## ordered PbSe0.5Te0.5 (P-1, no. 2), (001) facet, 7.3 Å film
PBEsol results
ionization potential (IP): 4.15 eV

## CdZn2S2Se (Imm2, no. 44), (100) facet, 5.9 Å film
PBEsol results
ionization potential (IP): 5.76 eV

## CdSn2O3 (C2/m, no. 12), (100) facet, 13.7 Å film
PBE0@PBE results
ionization potential (IP): 5.04 eV

## SnGeSi (C2/m, no. 12), (001) facet, 16.0 Å film, hydrogen-capped
PBEsol results
ionization potential (IP): 4.53 eV

## HfSiO4 (Cmmm, no. 65), (010) facet, 6.5 Å film
LDA results
ionization potential (IP): 7.65 eV

## Pb2SnO3 (P2_1/m, no. 11), 2D form, 2 layers
LDA results
ionization potential (IP): 4.01 eV

## ZnInAlO4 (R3m, no. 160), (11-20) facet, 4.9 Å film
r2SCAN+D3(BJ) results
ionization potential (IP): 5.85 eV

## ordered AlP0.4As0.6 (R3m, no. 160), (11-20) facet, 8.0 Å film
r2SCAN+rVV10 results
ionization potential (IP): 5.78 eV

## Ga2AlAsSb2 (Imm2, no. 44), (100) facet, 8.6 Å film
revTPSS results
ionization potential (IP): 4.70 eV

## wurtzite AlP (P6_3mc, no. 186), (10-10) facet, 10.0 Å film
PBEsol+D3 results
ionization potential (IP): 5.68 eV

## ordered BiSbSe0.5Te2S0.5, 2D form
LDA results
remark: doubtful
ionization potential (IP): 5.77 eV

## ordered GaP0.5As0.25Sb0.25 (R3m, no. 160), (11-20) facet, 10.0 Å film
PBE results
ionization potential (IP): 4.87 eV

## B1 AgCl, (110) facet, 9.6 Å film
PW91 results
ionization potential (IP): 5.48 eV
lab value: AgCl (Fm-3m): ionisation energy 6 eV (photoemission threshold)

## In3GaTe2Se2 (Cm), sheet, 1 layer
HSE06 results
remark: doubtful
ionization potential (IP): 6.11 eV

## phenacite-type Ge3N4, (0001) facet, 6.2 Å film
HSE06@PBE results
ionization potential (IP): 7.04 eV

## fluorite CdF2 (Fm-3m), (111) surface, 9.5 Å film
revPBE+D3(BJ) results
ionization potential (IP): 8.15 eV
lab value: CdF2 (Fm-3m): ionisation energy 11.7 eV (photoemission threshold, UPS)

## CuNbO3 (R-3c, no. 167), (11-20) facet, 10.3 Å film
PBE results
ionization potential (IP): 5.65 eV

## rock salt KH, (110) facet, 11.9 Å film
HSE06 results
ionization potential (IP): 4.11 eV

## TlBS3 (P2_1/c, no. 14), (010) facet, 11.8 Å film
r2SCAN+rVV10 results
ionization potential (IP): 4.94 eV

## ZrS2 (P2_1/c, no. 14), (010) facet, 6.3 Å film
PBEsol results
ionization potential (IP): 4.40 eV
lab value: ZrS2 (P-3m1): ionisation energy 6.9 eV (single crystal, (001) face, photoemission threshold)

## cubic BaCl2 (Fm-3m, no. 225), (110) facet, 15.5 Å film
HSEsol results
ionization potential (IP): 7.16 eV

## 2H-SnS2, 2D form, 4 layers
LDA results
ionization potential (IP): 6.55 eV
lab value: SnS2 (P-3m1): ionisation energy 6.44 eV (single crystal, 300 K, slight surface contamination, possible band bending, XPS)

## YNbO4 (P2/c), (001) surface, 5.3 Å film
PBE0@PBE results
ionization potential (IP): 8.84 eV

## roquesite (CuInS2), (110) facet, 9.9 Å film
PBEsol+U results
ionization potential (IP): 5.51 eV
lab value: CuInS2 (I-42d): ionisation energy 5.05 eV